First-principles data

Within r²SCAN, MgAgF6 (P-1) (temperature: 300 K) is found to have a κ_L,a of 5.2 W/mK, a lattice thermal conductivity κ_l in the b direction of 5.3 W/mK and a κ_L,c of 6.8 W/mK.

Within PBEsol, Pt5Mn (Cmmm) is found to have a ρ (I ∥ a) at 300 K of 9.5 micro-ohm cm, a b-axis resistivity at 300 K of 13 micro-ohm cm and a ρ_c(300 K) of 11 micro-ohm cm.

GaLiO2 (Pna21) was studied in r²SCAN, where its electronic dielectric constant equals 3.11, its vibrational part of the static dielectric constant equals 3.53, its refractive index (RI) equals 1.76, its refractive index anisotropy (Δn) equals 0.032, its sub-bandgap reflectance equals 0.076 and its electronic dipole polarizability equals 4.23 Å³ per formula unit. Measurements on GaLiO2 (Pna21) find an electronic permittivity of 3.02 (along c, by spectroscopic ellipsometry) and a refractive index of 1.6925 (single crystal, at 2800 nm, least principal value).

Within r2SCAN+SOC, electrons in BiCuO3 (Pnma) (remark: The undoped crystal's own electrons and holes change the coefficient by 10 μV/K or more up to 10¹⁸ per cm³ at 600 K and up to 10¹⁹ at 900 K, and the second set's often at heavier doping and lower temperature too. Those values hang on the gap, and on giving electrons and holes the same relaxation time. r2SCAN usually makes a gap too narrow. HSE06 gives these bands a gap of 1.58 eV) is found to have a Seebeck coefficient (1e+18 cm⁻³ doping, 300 K) of -698 uV/K, a Seebeck coefficient (1e+19 cm⁻³ doping, 300 K) of -500 uV/K, a Seebeck coefficient (1e+20 cm⁻³ doping, 300 K) of -305 uV/K and a Seebeck coefficient (1e+21 cm⁻³ doping, 300 K) of -126 uV/K.

Within r²SCAN, InCuBaF7 (C2/c) is found to have a phonon free energy F_ph(50 K) of 45 meV/atom, a phonon free energy F_ph(100 K) of 41 meV/atom, a phonon free energy F_ph(200 K) of 26 meV/atom, a phonon free energy F_ph(298 K) of 1 meV/atom, a phonon free energy F_ph(600 K) of -115 meV/atom and a phonon free energy F_ph(1000 K) of -327 meV/atom.

Within r²SCAN, La3Si2O8F (C2/c) is found to have a constant-volume specific heat (Cv, 298 K) of 0.413 J/g·K.

Within r2SCAN+rVV10 and r2SCAN, AlGaMgSe4 (I-4) is found to have an electron Fröhlich parameter α_e of 0.579, an electron polaron binding energy E_p of 21 meV, an electron effective mass including polaronic renormalisation of 0.27 m0, a hole Fröhlich parameter α_h of 1.23, a hole-polaron binding energy E_b of 46 meV and an average LO phonon energy of 37 meV.

The Sc 2p core level of Sc6SbS4 (Cmcm) (reference: scandium, in space group 194) was studied in r²SCAN, where its binding energy relative to the Fermi level equals 398.94 eV, its XPS binding energy shift equals 0.64 eV, its initial-state contribution to the core-level shift equals 0.77 eV and its screening correction to the initial-state core-level shift equals -0.13 eV.

CrScMgS4 (Imma) (temperature: 600 K) was studied in r²SCAN, where its median mean free path of heat-carrying phonons equals 59 nm, its median heat-carrier speed equals 3.3 km s⁻¹ and its median relaxation time of heat-carrying phonons equals 16 ps.

Within r2SCAN+rVV10, 4H-CdBr2 (remark: without LO-TO splitting) is found to have a maximum zone-center phonon frequency (no LO-TO splitting) of 185 1/cm.

Nd3Te4 (I-43d) was studied in r2SCAN+rVV10, where its phonon free energy F_ph(50 K) equals 15 meV/atom, its phonon free energy F_ph(100 K) equals 7 meV/atom, its phonon free energy F_ph(200 K) equals -24 meV/atom, its phonon free energy F_ph(298 K) equals -68 meV/atom, its phonon free energy F_ph(600 K) equals -246 meV/atom and its phonon free energy F_ph(1000 K) equals -543 meV/atom.

Within r²SCAN, B-V2O5 (C2/c) (temperature: 300 K) is found to have a median mean free path of heat-carrying phonons of 16 nm, a median heat-carrier speed of 3.8 km s⁻¹ and a median relaxation time of heat-carrying phonons of 3.5 ps.

spinel In2CdO4 (temperature: 300 K) was studied in r²SCAN, where its κ_lat equals 17 W/mK, its lattice thermal conductivity without isotope scattering equals 17 W/mK, its lattice thermal conductivity at a crystallite size of 100 nm equals 6.9 W/mK, its thermal diffusivity due to phonons equals 6.8 mm²/s, its volumetric specific heat at constant volume equals 2.42 MJ/(m³ K) and its anharmonic phonon line width in % of frequency (heat-capacity-weighted average) equals 1.4.

CdPb2O2Cl2 (C2/m) was studied in r2SCAN+rVV10 and r2SCAN, where its average LO phonon energy equals 32 meV.

Sc4SbTe3 (I4/mmm) was studied in PBEsol+SOC, where its ħω_ph at 50% of cumulative ρ(77 K) equals 11 meV.

P-type conduction in Tl2C2O4 (P21/c) was studied in HSE06+SOC, where its Seebeck coefficient (1e+18 cm⁻³ doping, 300 K) equals 600 uV/K, its Seebeck coefficient (1e+19 cm⁻³ doping, 300 K) equals 403 uV/K, its Seebeck coefficient (1e+20 cm⁻³ doping, 300 K) equals 222 uV/K and its Seebeck coefficient (1e+21 cm⁻³ doping, 300 K) equals 95 uV/K.

Within r2SCAN+SOC, p-type conduction in anti-Ruddlesden-Popper Ca4Sb2O is found to have a maximum PF/τ at 300 K of 4.8 ×10¹⁰ W/(m K² s), a maximum PF/τ at 600 K of 13 ×10¹⁰ W/(m K² s) and a maximum PF/τ at 900 K of 22 ×10¹⁰ W/(m K² s).

SnZnBaF6 (P3) was studied in r²SCAN, where its calculated bandgap equals 4.65 eV.

MgCuAs2O7 (P21/c) (temperature: 300 K) was studied in r²SCAN, where its lattice thermal conductivity κ_L of an individual 100 nm crystallite along the a axis equals 2.1 W/mK, its phonon thermal conductivity in the b direction inside one 100 nm grain equals 2.1 W/mK and its single-grain lattice thermal conductivity κ_l (c axis, 100 nm grain) equals 2.0 W/mK.

Within r2SCAN+U, antifluorite CoLi6O4 is found to have a constant-volume specific heat (Cv, 298 K) of 1.20 J/g·K.

Within r²SCAN, Y2O2Te (Fddd) is found to have a root-mean-square displacement of Y along one axis at 298 K of 0.079 Å, a root-mean-square displacement of O along one axis at 298 K of 0.082 Å and a root-mean-square displacement of Te along one axis at 298 K of 0.089 Å.

P-type conduction in CdBa2As2 (Cmc21) was studied in r2SCAN+SOC (remark: The undoped crystal's own electrons and holes change the coefficient by 10 μV/K or more up to 10¹⁸ per cm³ at 900 K, and the second set's often at heavier doping and lower temperature too. Those values hang on the gap, and on giving electrons and holes the same relaxation time. r2SCAN usually makes a gap too narrow. HSE06 gives these bands a gap of 1.03 eV), where its Seebeck coefficient (1e+18 cm⁻³ doping, 900 K) equals 436 uV/K, its Seebeck coefficient (1e+19 cm⁻³ doping, 900 K) equals 423 uV/K, its Seebeck coefficient (1e+20 cm⁻³ doping, 900 K) equals 242 uV/K and its Seebeck coefficient (1e+21 cm⁻³ doping, 900 K) equals 102 uV/K.

OsZrSi (Pnma) was studied in HSE06+SOC, where its undoped electrical conductivity over relaxation time at 300 K equals 1.6 ×10¹⁸ per Ω m s, its undoped electrical conductivity over relaxation time at 600 K equals 5.4 ×10¹⁸ per Ω m s and its undoped electrical conductivity over relaxation time at 900 K equals 11 ×10¹⁸ per Ω m s.

Within r2SCAN+rVV10 and HSE06, K2CoS2 (Ibam) is found to have a band center of the strongest IR absorption of 270 1/cm, a maximum IR mode intensity of 428 km/mol, a summed IR intensity ΣI_IR of 986 km/mol and a wavenumber of the highest-lying longitudinal polar phonon of 337 1/cm.